Pt7Cu (Fm-3m): theory against experiment

Density
- calculated, DFT (PBEsol): 20.29 g/cm³
- calculated, DFT (PBE): 19.49 g/cm³
- calculated, DFT (r2SCAN): 19.95 g/cm³
- expt.: 19.958 g/cm³ (kitagohaite, Ca7Ge type, calculated from X-ray cell)

Lattice constant a
- calculated, DFT (r2SCAN): 7.807 Å
- calculated, DFT (PBEsol): 7.762 Å
- calculated, DFT (PBE): 7.857 Å
- expt.: 7.789 Å (diffraction)

Volume
- calculated, PET-OMat-S (machine-learned potential): 15.17 Å³/atom
- calculated, optB86b-vdW: 14.97 Å³/atom
- calculated, r2SCAN+SOC: 14.88 Å³/atom
- calculated, DFT (r2SCAN): 14.87 Å³/atom
- calculated, EAM (force field): 14.48 Å³/atom
- calculated, MACE-MPA-0 (machine-learned potential): 15.21 Å³/atom
- calculated, DFT-LDA: 14.31 Å³/atom
- calculated, hybrid DFT (HSE06): 14.75 Å³/atom
- calculated, DFT (PBEsol): 14.62 Å³/atom
- calculated, MEAM (force field): 14.73 Å³/atom
- calculated, PET-OMAD-S (machine-learned potential): 14.59 Å³/atom
- calculated, DFT (PBE): 15.16 Å³/atom
- calculated, GFN1-xTB (tight binding): 16.8 Å³/atom
- calculated, LAK: 15.6 Å³/atom
- expt.: 14.77 Å³/atom (diffraction)